Computed values

According to DFT-r2SCAN, V6MnGa (P4/mmm) has a bulk modulus K of 140 GPa. According to DFT-r2SCAN, antifluorite Mg2Ge (Fm-3m) has a bulk modulus K of 56 GPa. Experiment gives Mg2Ge (Fm-3m) a bulk modulus of 54.6 GPa (Voigt average from measured stiffnesses). According to DFT-r2SCAN, a (100)-oriented surface of strontium aluminum niobate (Fm-3m, No. 225) has a specific surface energy of 1.38 J m⁻². According to Boltzmann equation in r2SCAN+rVV10, Ba4Bi2O (I4mm, No. 107) has an off-diagonal share of the phonon thermal conductivity at 300 K (r2SCAN including dispersion interactions) of 7.30 %, a lattice thermal conductivity anisotropy ratio κ_max/κ_min at 300 K (BTE, r2SCAN) of 2.04, a lattice contribution to the thermal conductivity along the least conducting axis at 300 K, calculated by solving the BTE with the r²SCAN functional of 0.79 W/m·K, a mean fractional phonon linewidth ⟨Γ/ω⟩ at T = 300 K from vdW-corrected r²SCAN of 3.4 % and a r2SCAN BTE lattice thermal conductivity at 300 K, averaged over x, y and z of 1.33 W/m·K. At the full matrix elements in PBEsol, on HSE06's bands level, normal spinel magnesium thioindate shows a hole mobility μh (full matrix elements) of 4 cm²/Vs. According to DFT-r2SCAN, Li2Cd5 (C2/c) has a volume of 19.5 A^3/atom. At the DFT-r2SCAN level, Ba2Ta5O9 (P4/mmm, No. 123) shows a √⟨v_F²⟩ of 6.34 10⁵ m/s, a plasma energy along the a direction of 3.83 eV, a b-axis plasma frequency of 3.83 eV and an intraband plasma frequency for c-axis polarisation of 0.99 eV. At the DFT-r2SCAN level, LiCu3Ge (P21/m, No. 11) shows a formation enthalpy of -0.10 eV per atom. According to r2SCAN+U, a (010)-oriented surface of barium nickel tetrafluoride (Cmc21, No. 36) has an ionization energy of 7.51 eV. According to DFT-HSE06, CdZn3O4 (P3m1, No. 156) has a calculated VBM–CBM gap of 1.70 eV. Measurements on CdZn3O4 (alloy, P63mc) find a band gap of 2.46 eV (film, near-band-edge luminescence). According to AMSET without the carriers' screening of phonons (r2SCAN's bands fitted to HSE06's, with spin-orbit coupling), Zn2Sn2SbP3 (C2, No. 5) has a p-type Seebeck coefficient S (10¹⁹ cm⁻³, 600 K, AMSET) of 323 μV/K, an inverse hole lifetime due to polar phonons in the impurity-free crystal at 600 K of 26.6 per ps and a Fröhlich scattering fraction for holes in the impurity-free crystal at 600 K of 87 %. At the DFT-r2SCAN level, arsenopyrite-type iridium dinitride shows a bulk modulus K of 367 GPa. In the lab, it shows a bulk modulus of 428 GPa. According to DFT-HSE06, alumotantite (aluminum orthotantalate) has a calculated Eg^dir of 5.03 eV. At the HSE06+D3 level, Nd2GeI2 (P-3m1, No. 164) (remark: 4f levels left out) shows a calculated VBM–CBM gap of 0.28 eV. According to G0W0 from HSE06, hafnium triselenide (P21/m, No. 11) (start: HSE06) has a minimum direct G0W0 band gap (HSE06 starting point) of 1.41 eV and an Eg^dir − Eg (HSE06+G0W0) of 0.41 eV. At the DFT-HSE06 level, Hf2AlN MAX phase shows a mean free path above which phonons carry half of the heat at 300 K (Boltzmann transport, HSE06) of 83.8 nm, a τ_4ph⁻¹/τ_tot⁻¹ for heat-carrying phonons at T = 300 K (HSE06, Boltzmann equation) of 7.4 % and a bulk-normalised phonon thermal conductivity κph/κph,bulk at grain size d = 50 nm and T = 300 K (HSE06) of 37.6 %. At the TASK level, ZrTeS (P3m1, No. 156) shows a calculated difference between the minimum direct gap and the fundamental gap with the TASK functional of 0.47 eV. According to r2SCAN+rVV10, Cs2Pt3Se4 (Fmmm) has a r2SCAN phonon thermal conductivity in the a direction at 300 K from Boltzmann transport theory of 2.89 W/m·K, a phonon thermal conductivity along b at 300 K from r²SCAN Boltzmann transport calculations of 2.62 W/m·K, a c-axis lattice thermal conductivity at 300 K from the Boltzmann transport equation with r2SCAN of 0.48 W/m·K, a mean free path above which phonons carry half of the heat at 300 K (Boltzmann transport, r²SCAN) of 16.7 nm, an isotopically pure average lattice thermal conductivity at 300 K (r2SCAN, BTE) of 2.03 W/m·K and a Γ_4ph/Γ_total of heat-carrying phonons at 300 K (r2SCAN, BTE) of 15.3 %. According to an optimally tuned hybrid (PBE-based, with a spin-orbit correction), BaGa2SiS6 (P1, No. 1) has a calculated energy difference ΔEg between the smallest direct and fundamental band gaps using the optimally tuned (OT) hybrid of 0.13 eV. According to PBEsol+DMFT at 600 K with no U on the anions, CoSn(PO4)2 (P21/m, No. 11) has a photon energy at which an insulator's DMFT absorption coefficient reaches 5 μm⁻¹ of 4.2 eV, an α_DMFT(λ = 633 nm) of 0.0 per μm, a reflectivity at 633 nm (DMFT) of 9 %, a calculated paramagnetic bandgap Eg in the dynamical mean-field theory optics calculation of 1.9 eV and a solar absorptance αs of the 200 nm insulating film (DMFT) of 4 %. At the r2SCAN+rVV10 level, MgZn7O8 (P3m1, No. 156) shows a formation enthalpy of -1.82 eV per atom. At the Boltzmann equation in r2SCAN+rVV10 level, NbI2Cl2 (Immm, No. 71) shows a relative coherence contribution to the lattice thermal conductivity at 300 K (BTE, r2SCAN) of 3.54 %, a lattice thermal conductivity anisotropy ratio κ_max/κ_min at 300 K (BTE, r2SCAN) of 5.10, a lattice contribution to the thermal conductivity along the least conducting axis at 300 K, calculated by solving the BTE with the r²SCAN functional of 0.83 W/m·K, an average phonon linewidth-to-frequency ratio at 300 K from the Boltzmann transport equation with r2SCAN of 1.89 % and an average κ_lat (r2SCAN+vdW, 300 K) of 2.01 W/m·K. At the DFT-r2SCAN level, a (001)-oriented surface of SrAg2GeSe4 (I222, No. 23) shows a specific surface energy of 0.35 J m⁻². According to r2SCAN, for the best-conducting or the mean polarisation, Ba9In4 (I4/m, No. 87) (remark: above a zero of ε1 at 0.60 eV that is too damped to count) has a lowest plasmon energy for the most conductive or the average polarisation of 8.15 eV.